Computed values

| Compound | Space group | System | observed | Theory | E$_{vac}$ − E$_F$ [eV] |
|---|---|---|---|---|---|
| TaSe2 | P-6m2 | sheet, 2 layers | TaSe2 (P63/mmc): work function = 5.5 eV (film, 4 layers, in-situ ultraviolet photoemission) | r2SCAN+D3(BJ) | 5.58 |